| Crystal | Space group | System | Functional | Remark | Result | observed |
|---|---|---|---|---|---|---|
| In4NP3 | R3m, #160 | - | HSE06 | - | volume 23.0 Å³/atom | - |
| lithium hexafluorotitanate | P-31m, #162 | - | PBEsol | - | elastic constant C33 128.7 GPa; elastic constant C44 42.74 GPa; Poisson's ratio (Hill average) 0.236; longitudinal speed of sound in a polycrystal 5.974 km/s; transverse speed of sound in a polycrystal 3.509 km/s; elastic Debye temperature 534.4 K | - |
| BeMgCsBr5 | P1, #1 | - | PET-MAD-S 1.6 (machine-learned potential) | - | formation energy -1.71 eV/atom | - |
| Cs4BaSr3Bi4 | I-42m | - | PBEsol+D3(BJ) | - | calculated band gap 0.63 eV | - |
| PdZr2Ge | P4/mmm, #123 | - | N12 | - | density of states within about 0.2 eV of the Fermi level 0.877 states/eV per atom; mean Fermi velocity 3.502 10⁵ m/s | - |
| CoLa | R-3m, #166 | - | PET-OMat-S (machine-learned potential) | without LO-TO splitting | highest zone-center phonon frequency 230 cm-1 | - |
| lithium boron nitride | P42/mnm, #136 | P = 10 GPa | DD-RSH-CAM | - | calculated band gap 5.90 eV | - |
| β-Y2Si2O7 | C2/m | +0.75% biaxial strain in the (100) plane | PBEsol | - | lowest optical phonon at the zone centre (negative if imaginary) 111.6 cm⁻¹; mean electronic relative permittivity 3.277; long-wavelength refractive index (mean over directions) 1.810 | unstrained Y2Si2O7 (phase not stated): refractive index = 1.731 (at 589 nm, least principal value) |
| HgZnS2 | Pmn21, #31 | +1.5% (001) biaxial strain, out-of-plane dimension fixed | Stillinger-Weber (force field) | - | lowest optical phonon at the zone centre (negative if imaginary) 36.10 cm⁻¹ | - |
| Hg2CdSeTe2 | Imm2 | at 3 GPa | PBEsol+D3(BJ) | - | volume 29.6 Å³/atom | - |
| ScBa2O3 | Immm, #71 | +1.5% uniaxial strain parallel to [001] | PBEsol | without LO-TO splitting | highest zone-center phonon frequency 456 cm-1 | - |
| Ni2Nb3Ta | Fmm2, #42 | - | BEEF-vdW | - | formation energy -0.16 eV/atom | - |
| 2H-silver aluminate | - | +1% biaxial strain parallel to (0001) | r2SCAN | - | lattice constant a 2.908 Å; lattice constant c 12.22 Å; density 6.191 g/cm³; mean distance to the nearest neighbour 1.973 Å; shortest distance from O to its first shell of neighbours 1.927 Å; longest distance from O to its first shell of neighbours 2.109 Å | unstrained AgAlO2 (P63/mmc): a = 2.896, c = 12.219 Å (structure determination) |
| chalcopyrite zinc tin phosphide | I-42d, #122 | +1.6% biaxial strain parallel to (100) | SCAN+rVV10 | - | calculated smallest direct gap 0.898 eV | unstrained ZnSnP2 (I-42d): band gap = 1.66 eV |
| zinc-blende CdSe | F-43m | +1.5% uniaxial strain along [110] | PBE0 | - | lowest optical phonon at the zone centre (negative if imaginary) 160.3 cm⁻¹ | - |
| LaCuSi | P63/mmc | -4.5% uniaxial strain along [11-20], other dimensions held | r2SCAN | - | lowest optical phonon at the zone centre (negative if imaginary) 78.21 cm⁻¹ | - |
| germanium disulfide | P42/nmc, #137 | - | rev-vdW-DF2 | - | calculated band gap 0.86 eV | GeS2 (amorphous): optical gap = 3.2 eV (298 K, approximate) |
| AlZnCa4 | P4/mmm, #123 | - | PET-OMat-S (machine-learned potential) | - | bulk modulus 25 GPa | - |
| AlIn2N3 | P-3m1, #164 | - | GLLB-SC | - | calculated band gap 2.07 eV | - |
| TiZrMgO5 | Cmc21, #36 | P = 2 GPa | TASK | - | calculated band gap 4.22 eV | - |
| AlRuTi4C2 | P-6m2, #187 | - | r2SCAN+SOC | - | density of states within about 0.2 eV of the Fermi level 0.639 states/eV per atom | - |
| Zn2Li2AsP | Cm, #8 | - | HSE06 | - | density 4.332 g/cm³; mean distance to the nearest neighbour 2.497 Å; lattice constant a 15.05 Å; lattice constant b 4.084 Å; lattice constant c 7.078 Å; β of the conventional cell 118.0 ° | - |
| nickel tungstate | P2/c, #13 | +3% biaxial strain parallel to (100) | PBEsol | not the ground state; without LO-TO splitting | highest zone-center phonon frequency 817 cm-1 | unstrained NiWO4 (P2/c): highest zone-centre phonon = 887 cm⁻¹ (powder, Raman scattering) |
| ScK2SbTe3S | Pm, #6 | -1.2% uniaxial strain parallel to [001] | PBEsol | - | energy relative to the unstrained cell 0.582 meV/atom; uniaxial stress, positive in tension -0.503 GPa | - |